DFT results

PET-MAD-S 1.6 (machine-learned potential) run on Al₂PAs (space group P4̄m2) finished: V/N = 21.7 Å³ per atom
PET-OMat-S+D3(BJ) (machine-learned potential) run on t-Se, +1% equibiaxial strain in (0001) finished: V/N = 25.7 Å³ per atom [experiment: unstrained Se (P3221): volume 27.10 Å³/atom (diffraction)]
optB88-vdW run on FeSe (space group P4/nmm), -1.5% uniaxial strain along [110] (remark: doubtful; without LO-TO splitting) finished: top zone-centre optical mode = 355 cm⁻¹
PBEsol run on TaSe2, sheet, -0.75% uniaxial strain along a shortest lattice vector finished: WF = 5.48 eV